TiRuBr6 in #162, +1% biaxial strain in the (0001) plane / LDA / atomic volume 25.5 Å³ per atom
Ti3NbO8 in #65 / r2SCAN / atomic volume 9.5 Å³ per atom
rutile-type TaO2 / r2SCAN / atomic volume 11.8 Å³ per atom [expt.: TaO2 (I41/a): volume 11.31 Å³/atom (diffraction)]
CsRbNaYCl6 in F-43m, -1.6% biaxial strain in the (001) plane / r2SCAN / atomic volume 29.7 Å³ per atom
ordered Al2Sn0.5Si0.5Te in #82, +2% biaxial strain in the (001) plane / PBEsol / atomic volume 28.6 Å³ per atom
Mn2FePtNi2 in #99 / PBEsol / atomic volume 12.3 Å³ per atom
V2Fe3Ni3 in #47 / r2SCAN (remark: doubtful) / atomic volume 11.5 Å³ per atom
Co2PdPtNi8 in C2/m / PBEsol / atomic volume 11.2 Å³ per atom
Sn3SSeTe in Imm2 / r2SCAN / atomic volume 28.7 Å³ per atom
CrCo4Rh2Pd in #115 / PBEsol (remark: doubtful) / atomic volume 11.9 Å³ per atom
C6H2B2F2Se4 in P-1 / rVV10 / atomic volume 15.8 Å³ per atom
monoclinic NiCo2Se4 / SevenNet-l3i5 (machine-learned potential) / atomic volume 16.5 Å³ per atom
rock-salt LaN, at 9 GPa / r2SCAN (remark: doubtful: the k-mesh, or the interpolation on it, may be too coarse) / atomic volume 17.5 Å³ per atom [expt.: LaN (Fm-3m) at ambient pressure: volume 18.62 Å³/atom (diffraction)]
MgCdSc3Ag in I4/mmm, +2% biaxial strain in the (110) plane / PET-MAD-S 1.6 (machine-learned potential) / atomic volume 21.7 Å³ per atom
NbFe2 in #227 / PET-OMat-S (machine-learned potential) / atomic volume 13.2 Å³ per atom
In3As2Sb in Immm, +1% biaxial strain in the (001) plane / r2SCAN / atomic volume 25.0 Å³ per atom
PdCo2RhO6 in #146, R3 order with 100% unlike pairs / PBEsol / atomic volume 9.5 Å³ per atom
Cd4Sb2S in I4/mmm / PBEsol / atomic volume 26.7 Å³ per atom
beta-SnSe in Cmcm, -1.5% biaxial strain in the (001) plane / rVV10 / atomic volume 27.7 Å³ per atom [expt.: unstrained SnSe (Fm-3m): volume 27.27 Å³/atom (diffraction)]
Pt3Ni in #123, +1.6% uniaxial strain along [001] / EAM (force field) / atomic volume 13.9 Å³ per atom
SnIn2Se4 in #166 / LDA / atomic volume 24.9 Å³ per atom
Mn3Ni2IrSi6 in #12 / r2SCAN-L / atomic volume 11.2 Å³ per atom
CoAg2CuSn4 in P3m1 / r2SCAN+rVV10 / atomic volume 19.8 Å³ per atom
BaMg2P2O8 in #147, -1% biaxial strain in the (0001) plane / SevenNet-0 (machine-learned potential) / atomic volume 15.6 Å³ per atom